| Formula | Symmetry | System | measured | Functional | Volume [Å³ per atom] |
|---|---|---|---|---|---|
| rhombohedral ordered Ge0.25Si0.75 | #160 | -0.8% biaxial strain in the (0001) plane | - | r2SCAN meta-GGA | 20 |
| Y3LuB4 | Cm | -0.8% biaxial strain in the (001) plane | - | r2SCAN meta-GGA | 18 |
| orthorhombic SrNiAuZn2 | #63 | - | - | r2SCAN+rVV10 | 19 |
| hexagonal ZrAuIn | #194 | - | - | r2SCAN meta-GGA | 20 |
| Ag5Sn | C2 | - | - | HSE06 hybrid DFT | 19 |
| trigonal Pd9InSb2 | #164 | - | - | SOGGA11 | 17 |
| ScNiAs | F-43m | -1% biaxial strain in the (001) plane | - | PET-OMat-S (machine-learned potential) | 16 |
| cubic CaCdAg4 | #216 | - | - | MACE-MPA-0 (machine-learned potential) | 21 |
| tetragonal ordered Mg0.2Cd0.8Te | #119 | -2% biaxial strain in the (001) plane | - | r2SCANh | 34 |
| monoclinic Cd3Al3SbAs2Se3 | #8 | - | - | r2SCAN-L | 27 |
| RbCuC2 | P4/mmm | - | volume = 24.47 Å³/atom (diffraction) | DFT-LDA | 23 |
| tetragonal CaAl2Te4 | #97 | - | - | PBEsol+D3(BJ) | 29 |
| cubic TiRhAs | #216 | - | TiRhAs (Pnma): volume = 14.88 Å³/atom (diffraction) | mBEEF | 16 |
| rhombohedral LuAlO3 (lutetium orthoaluminate) | #155 | - | - | PET-OMAD-S (machine-learned potential) | 11 |
| orthorhombic Mo2Ru3Ir2Rh | #38 | - | - | GGA-PBEsol | 14 |
| monoclinic Te3SeO8 | #5 | at 4 GPa | Te3SeO8 (P-1) at ambient pressure: volume = 14.64 Å³/atom (diffraction) | PET-MAD-S 1.6 (machine-learned potential) | 14 |
| orthorhombic Pb3SnS4 | #38 | - | - | DFT-LDA | 24 |
| monoclinic HgTeSe2 | #12 | - | - | HSE06+D3 | 28 |
| cubic SeF6 (selenium(VI) fluoride) | #229 | at 8 GPa | - | r2SCAN+D3(BJ) | 12 |
| rock-salt indium(III) nitride | - | +1.5% uniaxial strain along [110] | unstrained InN (P63mc): volume = 15.39 Å³/atom (diffraction) | r2SCAN meta-GGA | 13 |
| Ga4AlAsSb4 | R3m | - | - | HISS | 27 |
| CuAu-type copper indium disulfide | - | +1.5% biaxial strain in the (110) plane | unstrained CuInS2 (I-42d): volume = 21.20 Å³/atom (diffraction) | revTPSS | 22 |
| hexagonal Y3CuSnS7 | #173 | +2% biaxial strain in the (0001) plane | - | GGA-PBEsol | 21 |
| Nb3CuN | Pm-3m | - | - | rMS-RPBEl | 15 |
| trigonal RuSF | #156 | - | - | rVV10 | 16 |
| orthorhombic GaAl2NP2 | #44 | at 1.5 GPa | - | PET-OMAD-S+D3(BJ) (machine-learned potential) | 16 |
| tetragonal Nb3Zn2 | #139 | - | - | HSE06 hybrid DFT | 17 |
| cubic TiNbMoCo | #216 | - | - | SevenNet-l3i5 (machine-learned potential) | 15 |
| cubic ordered InAs0.25P0.75 | #221 | +2% uniaxial strain along [110] | - | GGA-PBEsol | 21 |
| ScGaN2 | P4/nmm | - | - | HSE06 hybrid DFT | 10 |
| cubic TiAuZn2 | #216 | - | - | SCAN+rVV10 | 15 |
| rhombohedral Ge4SF6 | #146 | at 1.5 GPa | - | SevenNet-l3i5+D3(BJ) (machine-learned potential) | 17 |